First-principles data

With DFT-PBE, we obtain for MgFe2O4 (R3m) a V/N of 10.8 Å3/atom. Experimentally, MgFe2O4 (P4122) has a volume of 9.98 Å³/atom (diffraction).